With DFT-PBE, we obtain for an isolated sheet of ordered SbTa0.5Nb0.5S4 (+1% in-plane biaxial strain) an avg. NN distance rNN of 2.506 angstrom, a thickness between the outermost atoms of 2.865 angstrom, a distance from tantalum to the closest atom in its first coordination shell of 2.449 angstrom and a largest Ta–ligand distance in the first coordination shell of 2.508 angstrom. With PBEsol0, we obtain for ordered SnS1.4Se0.6 (space group No. 156) (10% unlike-species pairs, P3m1 ordering) a theoretical VBM–CBM gap of 1.86 eV. As measured, SnS1.4Se0.6 (alloy, P-3m1) has a band gap of 1.8 eV (indirect absorption edge at 5-300 K).